DFT results

CsCl-type SiRu in Pm-3m, +1.6% biaxial strain in the (001) plane, other dimensions held by PET-OMat-S (machine-learned potential) (remark: without LO-TO splitting) => highest Γ-point phonon frequency 203 cm⁻¹
orthorhombic ordered PdSn0.5Ge0.5 in Pmn21, orthorhombic, -1% axial strain in the [100] direction by DFT (LDA) => volume 17 Å3/atom
orthorhombic intermetallic MnHg2Pb2 in Fmmm, orthorhombic by DFT-PBEsol => net magnetization 0.5 μ_B/atom
orthorhombic TaOTe in Cmmm, orthorhombic by DFT-PBE => density of states N(E) averaged over approximately E_F ± 0.2 eV 0.623 states/eV per atom
GeS in P63mc by DFT (r2SCAN) => formation enthalpy 0.0 eV per atom [experimental value: GeS (orthorhombic, Pnma): formation enthalpy = -69 kJ/mol]
Ga2AlSbAs2 in Cm by DFT-PBEsol => computed energy band gap 0.5 eV
demicheleite-(Br) (BiSBr), -2.4% axial strain in the [001] direction by PBE+D3(BJ) => conduction-band effective mass 0.38 m_e
hexagonal SnC (tin carbide) in P63mc, hexagonal by DFT-PBE => lowest optical phonon frequency at Γ (imaginary shown as negative) 56.26 cm⁻¹
hexagonal intermetallic MoRu in P-6m2, hexagonal, under 5 GPa pressure by DFT-PBEsol => density of states N(E) averaged over approximately E_F ± 0.2 eV 0.876 states/eV per atom, average Fermi velocity 5.207 10⁵ m/s
monoclinic EuGaO3 (europium gallium oxide) in C2/m, monoclinic, -1.6% axial strain in the [100] direction by DFT-PBEsol => density of states N(E) averaged over approximately E_F ± 0.2 eV 0.886 states/eV per atom, DOS spin polarization near E_F 100 %, maximum atom-resolved spin moment 5.951 μB, strain-induced change in total energy 1.362 meV atom⁻¹, uniaxial stress (+ tensile, − compressive) -1.942 GPa
cubic intermetallic Ni2AgCu in Fm-3m, cubic by DFT-PBE => net magnetization 0.1 μ_B/atom
tetragonal Pt2Si by PW91 (remark: doubtful: it includes the strain energy of another functional's geometry) => formation enthalpy -0.7 eV per atom [experimental value: formation enthalpy = -190 kJ/mol (298.15 K, calorimetry)]
tetragonal SrSnTi2O6 (strontium tin titanium oxide) in P4/mmm, tetragonal by DFT-PBE => formation enthalpy -2.7 eV per atom
orthorhombic CsSnBr2I in Amm2, orthorhombic, +2% axial strain in the [001] direction by DFT-PBEsol => longest Cs–X distance (X = first-shell neighbor) 4.238 Å, average Poisson strain -0.655 %
orthorhombic FeNi3Si2O8 in Pmc21, orthorhombic by PBE+U => volume 11 Å3/atom
trigonal ordered Cd0.25Zn0.75S in P3m1, trigonal by DFT-PBEsol => modulus of rigidity (Hill average) 28.07 GPa, Young's modulus (Voigt–Reuss–Hill average) 74.59 GPa, second-order elastic constant C11 109.2 GPa, second-order elastic constant C12 54.73 GPa, second-order elastic constant C13 46.90 GPa
orthorhombic InGaPSb in Pmm2, orthorhombic, +1.2% (100) biaxial strain by SevenNet-l3i5+D3(BJ) (machine-learned potential) => lowest optical phonon frequency at Γ (imaginary shown as negative) 72.96 cm⁻¹
monoclinic BaHf2O5 (barium hafnium oxide) in C2/m, monoclinic, +1.5% axial strain in the [010] direction by MACE-MPA-0 (machine-learned potential) => volume 15 Å3/atom
hexagonal Ti3MoS8 (titanium molybdenum sulfide) in P-6m2, hexagonal by DFT (r2SCAN) => computed energy band gap 0.0 eV
hexagonal HfTa3N4 (hafnium tantalum nitride) in P-6m2, hexagonal, at the lattice parameters of HfZr3N4 by DFT-PBEsol => mean nearest-neighbour distance 2.255 Å, mean distance between the tantalum site and the 6 closest atoms 2.262 Å
tetragonal Hf2ZrTiO8 (hafnium zirconium titanium oxide) in P-42m, tetragonal by DFT-PBEsol => computed energy band gap 3.4 eV
ordered W0.5Mo0.5S2, 2D sheet, in-plane strain: +2%, biaxial by DFT (r2SCAN) => ionization potential 5.9 eV
InSc2N3 in P3m1 by DFT-PBE => computed minimum direct band gap 1.641 eV
orthorhombic intermetallic TaW2 in Fmmm, orthorhombic, -1.2% (001) biaxial strain by MACE-MPA-0 (machine-learned potential) => lowest optical phonon frequency at Γ (imaginary shown as negative) 116.5 cm⁻¹